With DFT (r2SCAN), we obtain for Ca3Au3PSb2 (P-6, #174) a volume of 23 Å³ per atom.
With PET-MAD-S 1.6 (machine-learned potential), we obtain for NbSiC2 (P63mc) a lowest optical phonon at the zone centre (negative if imaginary) of 88.26 cm⁻¹.
Calculations on the Al(Ga) defect in YTi2Ga4 (I4/mmm, #139) (on 1 of 16 sublattice sites) with PET-MAD-S 1.6 (machine-learned potential) yield a substitution energy of 0.2 eV.
With PBE+D3(BJ), we obtain for CdCl2 (R-3m) a volume of 25 Å³ per atom. In the lab, it shows a volume of 24.94 Å³/atom (diffraction).